First-principles data

crystal; space group; case; method; remark; result; experiment
ordered Mg₀.₅Zn₀.₅O (112̄0) surface; P3m1, No. 156; film thickness 6.5 Å; SevenNet-l3i5 (machine-learned potential); -; surface energy γ 1.09 J/m²; -
Zr₅ScVTe₂; Amm2, No. 38; -; DFT-PBE; -; computed bandgap 0.00 eV; -
orthorhombic GeSe; -; ultrathin sheet, layer count 2; DFT-r2SCAN; -; CBM depth below vacuum 3.50 eV; GeSe (Pnma): electron affinity 4.27 eV (ionisation energy less the band gap)
ordered ScTa₀.₅Nb₀.₅O₄ (001) surface; Immm, No. 71; film thickness 3.4 Å; DFT-PBE; doubtful: it includes the strain energy of another functional's geometry; surface energy γ 0.87 J/m²; -
In3Ga4AlP8; Pm; neutral P vacancy (site 8 of 8), 32-atom cell, from the pure elements; DFT (LDA); doubtful: it includes the strain energy of another functional's geometry; energy of formation 3.03 eV; -
CuAlTe₂ (110) surface; I4̄2d, No. 122; film thickness 4.2 Å; DFT-PBE; -; CBM depth below vacuum 3.43 eV; -
NaCl-type BaTe (110) surface; -; film thickness 19.7 Å; AM05; -; ionization energy 3.88 eV; BaTe (cubic, Fm-3m): ionisation energy 4.8 eV (298 K, photoelectric threshold)
TiVO₄; Cmmm, No. 65; neutral vanadium-on-Ti antisite defect, 24-site supercell, all Δμ = 0 relative to the elemental phases; DFT (LDA); -; energy of formation 1.91 eV; -
ZrTi2TaVN5; Imm2; -; DFT-PBE; -; total magnetic moment per atom 0.10 μB per atom; -
CdPb3O4; P4mm; sheet, 1 layer; PBE0@PBE; -; computed smallest direct gap 3.446 eV; -
ordered Ba₀.₇₅Sr₀.₂₅Si₂; R32, No. 155; -; DFT-PBE; -; "ρ_calc 3.998 g/cc; average distance from each atom to its closest neighbor 2.741 Å; a-axis lattice constant 9.457 Å; c lattice constant 11.65 Å; mean Ba–neighbor distance (8 nearest neighbors) 3.391 Å; mean Sr–neighbor distance (8 nearest neighbors) 3.337 Å"; -
ordered CdSe₀.₅Te₀.₅; P4/nmm, No. 129; -; DFT-PBEsol; -; atomic volume 24.8 Å³ per atom; -
Ga2AlSb3; Imm2; (100) surface, 6.5 Å film; rVV10; doubtful: it includes the strain energy of another functional's geometry; surface energy γ 0.64 J/m²; -
Bi₂RuFeO₆; R3, No. 146; Co_Ru, substitution level 1/4; DFT-PBE; "not the ground state; doubtful"; substitution energy -0.47 eV; -
Mg2InAl3O8; Cm; neutral O vacancy (site 6 of 8), 56-atom cell; PBE+D3(BJ); -; "computed largest gap near E_F 1.673 eV; computed E_gap (HOMO-LUMO) 1.673 eV"; -
ordered AlTe₀.₅S₀.₅; -; ultrathin sheet; LAK; doubtful; ionization energy 5.11 eV; -
Fe₂CoNi (110) surface; P4/mmm, No. 123; film thickness 6.1 Å; DFT-PBEsol; doubtful: the cell's symmetry or starting geometry may have kept it from a lower structure; surface energy γ 2.29 J/m²; -
RuS₂; Pnnm, No. 58; Mn_Ru, substitution level 1/8; DFT-PBE; -; computed E_gap (HOMO-LUMO) 0.115 eV; -
SnSeTe; -; ultrathin sheet; PBE+D3(BJ); -; computed bandgap 0.00 eV; -
C15 CaRh₂; -; Ni_Rh, substitution level 1/16; r2SCAN+rVV10; -; N(E) within ~0.4 eV of E_F 0.867 states/eV per atom; -
zinc-blende ZnS; F4̄3m, No. 216; -; DFT-r2SCAN; -; a-axis lattice constant 5.387 Å; a = 5.41 Å (quoted from Landolt-Börnstein)
Pt2Si3; P63/mmc; -; DFT-PBE; -; N(E) within ~0.2 eV of E_F 0.291 states/eV per atom; -
L12 TiPd₃ (111) surface; -; film thickness 4.5 Å; DFT-PBE; -; N(E) within ~0.2 eV of E_F 0.908 states/eV per atom; -
AuCu2AsSe2S2; Cmm2; -; PET-OMat-S (machine-learned potential); -; bulk modulus 62 GPa; -
zinc-blende GaN (110) surface; F4̄3m, No. 216; film thickness 6.4 Å; PBE0@PBE; -; ionization energy 7.07 eV; "GaN (P63mc): ionisation energy 7.5 eV (p-type; sum of electron affinity and band gap)"
BaZn2P2; I4/mmm; (101) surface, 11.4 Å film; DFT-PBEsol; -; surface energy γ 0.74 J/m²; -
Zr2CS MAX phase; P63/mmc; (11-20) surface, 6.8 Å film; DFT-PBEsol; -; N(E) within ~0.2 eV of E_F 0.539 states/eV per atom; -
Ga₂AlN₃ (112̄0) surface; P3m1, No. 156; film thickness 4.7 Å; DFT-PBEsol; -; CBM depth below vacuum 4.12 eV; -
MgZnAl4Se8; F-43m; -; PBEsol+U; -; "one-third of the trace of the high-frequency dielectric tensor 7.482; static refractive index n(0) averaged over directions 2.735; birefringence Δn (n_e − n_o) 0.000"; -
ordered Sn₁.₅GeSi₀.₅N₄; Pm, No. 6; vanadium-for-Sn substitution (site 1 of 3), x_V = 16.7%; DFT-r2SCAN; -; "net μ_spin per cell 1 Bohr magnetons; maximum local spin moment 0.954 Bohr magnetons"; -
orthorhombic Bi₂Se₃; Pnma, No. 62; ultrathin sheet, number of layers: 1; rVV10; -; ionization energy 5.77 eV; -
defect chalcopyrite ZnIn₂Se₄; -; neutral Vac_In (site 2 of 2), (001)-oriented, in-plane biaxial strain of -1%, supercell size 35 atoms; DFT-r2SCAN; -; "net μ_spin per cell 1 Bohr magnetons; maximum local spin moment 0.136 Bohr magnetons"; -